DFT results

Within hybrid DFT (HSE06), Zr2ZnN in R-3m is found to have a calculated energy gap of 0.00 eV.

CdCu$_{2}$Se$_{2}$SiTe$_{2}$ in Fmm2 was studied in DFT-LDA, where its mean atomic volume equals 23.8 Å^3/atom.

AsCaGeRu$_{2}$ in I4mm ((100) biaxial strain, ε = +1%) was studied in hybrid DFT (HSE06), where its mean atomic volume equals 18.1 Å^3/atom.

PdSb$_{2}$ in Pnnm was studied in vdW-DF3-opt2, where its mean atomic volume equals 24.1 Å^3/atom. In the lab, PdSb2 (Pa-3) shows a volume of 22.51 Å³/atom (diffraction).

Within HSEsol+SOC, MoW$_{4}$ in P-1 is found to have a D(E) averaged from about 0.4 eV below to about 0.4 eV above E$_{F}$ of 0.330 states/eV per atom.

FeRu2In in R-3m was studied in optB88-vdW, where its D(E) averaged from about 0.4 eV below to about 0.4 eV above E$_{F}$ equals 0.914 states/eV per atom and its largest atomic spin magnetic moment equals 2.791 Bohr magnetons.

Within DFT (PBEsol), AuHf in P4/nmm is found to have a K$_{0}$ of 159 GPa.

MgTe$_{6}$Zn$_{5}$ in P3m1 was studied in DFT (PBEsol), where its C$_{13}$ equals 27.70 GPa, its C$_{33}$ equals 89.27 GPa, its C$_{44}$ equals 16.59 GPa, its ν$_{VRH}$ equals 0.309, its longitudinal wave speed c$_{L}$ in a polycrystal equals 3.731 km/s and its S-wave velocity of the polycrystalline material equals 1.961 km/s.

Within DFT (r2SCAN), As$_{8}$B$_{3}$Ga$_{5}$ in R3m is found to have an a-axis length of 3.781 angstrom, a cell parameter along the c axis of 74.88 angstrom, a crystallographic density D$_{x}$ of 5.269 g/cm3 and an average distance from each atom to its closest neighbor of 2.240 angstrom.

Within PET-OMat-S (machine-learned potential), PdV in P4/mmm (remark: without LO-TO splitting) is found to have a top zone-centre optical mode of 230 cm^-1.

Within DD-r2SCANH+SOC, LiLuO$_{2}$ in P6$_{3}$/mmc is found to have a calculated minimum direct energy gap of 5.893 eV.

AgLaTe$_{2}$ in P-42$_{1}$m was studied in DFT (PBEsol), where its calculated energy gap equals 0.99 eV.